Calculations on CaZn2O3 [I4/mmm] with PBE yield an average electron effective mass of 0.20 m₀. Calculations on w-BN [P63mc] with PBE (remark: without LO-TO splitting) yield a highest-frequency Γ mode without LO–TO splitting of 1111 cm-1. Measurements on BN (hexagonal, AA' stacking, P63/mmc) find a highest zone-centre phonon of 1366 cm⁻¹ (Raman spectroscopy).